DFT results

[HSE06+D3] C10H6Se2 [P-1]: calculated band-gap energy = 3.1 eV
[DFT-PBEsol] Sr2IrPtGa4 [Amm2, no. 38]: calculated band-gap energy = 0.0 eV
[DFT-HSE06] LaInHgSe3 [Cmcm, no. 63]: calculated band-gap energy = 1.3 eV
[DFT-PBEsol] CdAlPS [R3m]: calculated band-gap energy = 1.8 eV
[r2SCAN+D3(BJ)] C15H15N3O2 [P-1, no. 2], under 1 GPa: calculated band-gap energy = 1.4 eV
[PBE0] Sc2GeS4 [Fd-3m, no. 227]: calculated band-gap energy = 2.0 eV
[HSE06+D3(BJ)] TlGaSeTe [R3m, no. 160]: calculated band-gap energy = 0.2 eV
[r2SCAN+D3(BJ)] AlGa3Sb2As2 [R3m, no. 160] (remark: doubtful: the gap is so narrow that the bands may be crossed or inverted): calculated band-gap energy = 0.0 eV
[DFT-HSE06] YScAu2Ge2 [P3m1, no. 156]: calculated band-gap energy = 0.0 eV
[DFT-PBEsol] Ir4CoAl5 [P4/mmm], +1.2% biaxial strain in the (001) plane: calculated band-gap energy = 0.0 eV
[HSE03] Mg2AgO6I [R3]: calculated band-gap energy = 1.9 eV
[TASK] BiTaSe4 [Pnna, no. 52]: calculated band-gap energy = 0.0 eV
[DFT-HSE06] Ga7N2P5 [I-4m2, no. 119]: calculated band-gap energy = 1.2 eV
[DFT-HSE06] B2Al2NP3 [P3m1, no. 156], [11-20] axis strained uniaxially by +0.5%: calculated band-gap energy = 0.5 eV
[QSGW] Li2HfF6 [P-31m], at 9 GPa: calculated band-gap energy = 14.0 eV
[evGW0@r2SCAN] Cs2AuAs [Cmcm], on the lattice of Cs2AuSb: calculated band-gap energy = 1.4 eV
[DFT-HSE06] hexagonal Gd2O3 [P-3m1, no. 164], +0.5% biaxial strain parallel to (10-10) (remark: doubtful: the k-points may have missed a band edge, or a crossing of bands): calculated band-gap energy = 5.5 eV; vs experiment: unstrained Gd2O3 (Ia-3): band gap 5.5 eV
[DSH] Zn2PN3 [Cmc21], +2% biaxial strain in the (001) plane, other dimensions held: calculated band-gap energy = 4.3 eV; vs experiment: unstrained Zn2PN3 (Cmc21): band gap 3.7 eV (powder, diffuse reflectance)
[r2SCAN+D3(BJ)] Sn2S3Se [P-1, no. 2], ε_biax = -3.6% in the (001) plane, all other strains zero: calculated band-gap energy = 0.8 eV
[DFT-HSE06] PtSi2O4 [P21/c, no. 14]: calculated band-gap energy = 2.0 eV
[DFT-HSE06] LaNbS4 [I41/a, no. 88], at the lattice parameters of LaVS4: calculated band-gap energy = 2.0 eV
[MVS] Ti3Al2Cu [P-3m1, no. 164]: calculated band-gap energy = 0.0 eV
[DFT-HSE06] Hf4VCN4 [I4mm, no. 107]: calculated band-gap energy = 0.0 eV
[HSE12s] C2H6Zn [P21/c], at 4 GPa: calculated band-gap energy = 5.2 eV